Calculated properties

formula; symmetry; method; remark; result; measured
chalcopyrite zinc tin phosphide; -; PET-OMat-S+D3(BJ) (machine-learned potential); -; "direction-averaged lattice contribution to the thermal conductivity at 300 K 39.47 W/m-K; lattice thermal conductivity perpendicular to the c axis at 300 K 39.04 W/m-K; κL,c(300 K) 40.33 W/m-K; directionally averaged lattice thermal conductivity at 300 K without isotope scattering 45.58 W/m-K"; thermal conductivity = 4.2 W/(m K) (polycrystal, 300 K, flash thermal diffusivity)
YVO4; I41/amd; DFT (PBEsol); -; "direction-averaged lattice contribution to the thermal conductivity at 300 K 8.578 W/m-K; lattice thermal conductivity perpendicular to the c axis at 300 K 7.551 W/m-K; κL,c(300 K) 10.63 W/m-K; directionally averaged lattice thermal conductivity at 300 K without isotope scattering 8.586 W/m-K"; thermal conductivity = 7 W/(m K) (single crystal, along a, undoped, approximate literature average), thermal conductivity = 8.9 W/(m K) (in the basal plane, 295 K, quasi-one-dimensional flash method), thermal conductivity = 9.5 W/(m K) (single crystal, along c, undoped, approximate literature average)
ZnCdSeTe; No. 24; PET-MAD-S 1.6+D3(BJ) (machine-learned potential); doubtful; "direction-averaged lattice contribution to the thermal conductivity at 300 K 4.908 W/m-K; directionally averaged lattice thermal conductivity at 300 K without isotope scattering 4.994 W/m-K"; -
cubic strontium chloride; -; r2SCAN meta-GGA; -; "direction-averaged lattice contribution to the thermal conductivity at 300 K 2.912 W/m-K; directionally averaged lattice thermal conductivity at 300 K without isotope scattering 2.935 W/m-K"; thermal conductivity = 2.3 W/(m K) (300 K)